| crystal | space group | case | theory | remark | result | observed |
|---|---|---|---|---|---|---|
| AlTi₄N₃ MAX phase | - | - | SevenNet-l3i5 (machine-learned potential) | - | ΔEf -1.53 eV atom⁻¹ | - |
| La5N4Sb | C2/m | -1% biaxial strain in the (010) plane | GGA-PBEsol | - | maximum first-shell bond length around nitrogen 2.708 Å; out-of-plane strain normal to (010) 0.810 % | - |
| HgAuGe₈ | No. 21 | - | GGA-PBE | doubtful | density of states at the Fermi energy 0.337 states/eV per atom | - |
| Au4In7Sb | Amm2 | - | PET-OMAD-S (machine-learned potential) | - | incompressibility 70 GPa | - |
| ZrNb2N3 | Immm | - | GGA-PBE | - | ρ 7.851 g/cm3; ⟨dNN⟩ 2.211 Å; lattice parameter along the a axis 3.144 Å; lattice constant b 4.470 Å; c-axis lattice parameter 9.606 Å; average nearest-neighbor distance at the 6-coordinate Zr site 2.228 Å | - |
| Al₈Cd₂PtNi | No. 10 | +1.5% (001) biaxial strain | GGA-PBE | - | electronic DOS in a window of about ±0.4 eV centered on the Fermi energy 0.312 states/eV per atom | - |
| cubic BaZrO3 | Pm-3m | - | r²SCAN | - | mean atomic volume 14.9 Å³/atom | volume 14.73 Å³/atom (diffraction) |
| bcc iron | - | - | GGA-PBE | - | mean atomic volume 11.3 Å³/atom | volume 11.84 Å³/atom (diffraction) |
| paratellurite (tellurium dioxide) | - | -3.6% strain along the [110] axis, no transverse cell relaxation | GGA-PBEsol | - | lowest zone-center optical phonon frequency (negative if imaginary) 56.99 cm-1; mean electronic dielectric constant ε∞ 6.326; static refractive index n(0) averaged over directions 2.515 | unstrained TeO2 (P41212): refractive index 2.35; unstrained TeO2 (alpha, tetragonal paratellurite, P41212): electronic permittivity 5.38 (single crystal, along c, 300 K, FT-IR reflectance) |
| FeSrNSe₂ | No. 123 | - | GGA-PBE | - | ρ 5.463 g/cm3; ⟨dNN⟩ 2.379 Å; lattice parameter along the a axis 5.194 Å; c-axis lattice parameter 3.554 Å; average nearest-neighbor distance at the 2-coordinate Se site 2.597 Å | - |
| ordered Si₀.₅Ge₀.₅ | No. 187 | -1% (10-10) biaxial strain | LDA | - | lowest zone-center optical phonon frequency (negative if imaginary) 67.72 cm-1 | - |
| Zn2SnGeO6 | R3 | +3% uniaxial strain along [0001] | PBEsol+D3(BJ) | doubtful | direction-averaged hole mass mh (harmonic mean) 2.191 m0 | - |
| Mn3Co2Ni | P-3m1 | - | PW91 | - | computed E_gap 0.00 eV | - |
| CuAlTi2O6 | R3 | -3% uniaxial strain along [1-100], other dimensions held | GGA-PBE | - | computed direct band gap 1.025 eV | - |
| NiCo₃Si₄ | No. 146 | +3% [1-100] uniaxial strain | LDA | - | electronic DOS in a window of about ±0.2 eV centered on the Fermi energy 0.402 states/eV per atom | - |
| Ti₃Se₂Te₄ | No. 156 | +1.5% [11-20] uniaxial strain | PBE+D3(BJ) | - | lattice parameter along the a axis 3.627 Å; c-axis lattice parameter 18.67 Å; ρ 6.282 g/cm3; ⟨dNN⟩ 2.652 Å; smallest first-neighbour distance of tellurium 2.732 Å; maximum first-shell bond length around tellurium 2.780 Å | - |
| ordered Cd₀.₅Zn₀.₅SnO₃ | No. 146 | -1.5% (10-10) biaxial strain | GGA-PBEsol | - | c-axis lattice parameter 14.19 Å; ρ 7.074 g/cm3; ⟨dNN⟩ 2.052 Å; smallest first-neighbour distance of cadmium 2.178 Å; maximum first-shell bond length around cadmium 2.507 Å; out-of-plane strain normal to (10-10) 1.409 % | - |
| InSc₂YN₄ | No. 10 | +0.5% [001] uniaxial strain | GGA-PBE | - | maximum first-shell bond length around indium 2.436 Å; mean ε_trans -0.108 % | - |
| fluorite-type nickel disilicide | - | +3% strain along the [001] axis, no transverse cell relaxation | GFN1-xTB (tight binding) | without LO-TO splitting | maximum zone-center phonon frequency (no LO-TO splitting) 171 cm-1 | - |
| PdCo | No. 187 | - | PW91 | - | magnetic moment per atom 1.08 μ_B/atom | PdCo (alloy, Fm-3m): saturation moment per atom 1.165 μB (magnetic induction) |
| NbP (niobium phosphide) | No. 216 | - | r²SCAN | - | electronic DOS in a window of about ±0.2 eV centered on the Fermi energy 1.010 states/eV per atom; avg. Fermi velocity vF 3.140 10⁵ m/s | - |
| ordered Ba₀.₅Sr₀.₅TiO₃ | No. 107 | - | LDA+U | - | computed direct band gap 2.230 eV | Ba0.5Sr0.5TiO3 (alloy, Pm-3m): smallest direct gap 3.96 eV (film, optical transmittance) |
| Mn2CoNiSb2 | R3m | - | MACE-MPA-0 (machine-learned potential) | - | lowest zone-center optical phonon frequency (negative if imaginary) 90.03 cm-1 | - |
| quaternary Heusler CrFeCoGa | F-43m | - | GGA-PBEsol | doubtful | mean atomic volume 12.1 Å³/atom | - |
| NbTaZrN₃ | No. 15 | - | GGA-PBE | - | smallest first-neighbour distance of niobium 2.221 Å; maximum first-shell bond length around niobium 2.331 Å | - |
| 2H-aluminium phosphide | - | at 2 GPa | MACE-MPA-0 (machine-learned potential) | - | mean atomic volume 20.4 Å³/atom | - |
| hexagonal diamond silicon | No. 194 | - | r²SCAN | - | lowest zone-center optical phonon frequency (negative if imaginary) 108.8 cm-1 | - |
| Al₃Zr₁₀Sb₃ | No. 189 | -1.2% (0001) biaxial strain | GGA-PBE | - | out-of-plane strain normal to (0001) 0.578 % | - |
| PtS₂ (platinum(IV) sulfide) | - | nanosheet | GGA-PBEsol | without LO-TO splitting | maximum zone-center phonon frequency (no LO-TO splitting) 335 cm-1 | - |
| Zr4S3Se4Te | Cm | on the lattice of Mo4S3Se4Te | LDA | - | electronic DOS in a window of about ±0.4 eV centered on the Fermi energy 0.618 states/eV per atom | - |
| GaAl3O6 | Cm | +1.6% uniaxial strain along [001] | GGA-PBEsol | - | mean atomic volume 9.8 Å³/atom | - |
| Al₉Co₂Sr | No. 191 | - | GGA-PBE | - | largest local spin magnetic moment μ_spin 0.000 Bohr magnetons | - |